Computed values

Compound & Space group & Case & Theory & Result & expt. \\
\hline
Cs$_2$GeCl$_6$ & Fm$\bar{3}$m & - & DFT (LDA) & lattice parameter along the a axis 9.840 Å; D$_{calc}$ 3.842 g/cm3; average nearest-neighbor distance 2.561 Å; smallest interatomic separation 2.298 Å & a = 10.21 Å, density = 3.45 g/cm³ ((NH4)2PtCl6 type, single crystal) \\
2H-TaS$_2$ & - & nitrogen-on-sulfur substitution, 1 out of 16 & PBE+D3(BJ) & lattice parameter along the a axis 3.283 Å; c-axis lattice parameter 11.73 Å; ⟨d⟩ from the doped site to its 3 NNs 2.031 Å; ΔV$_{atom}$/V$_{atom}$ -1.062 % & - \\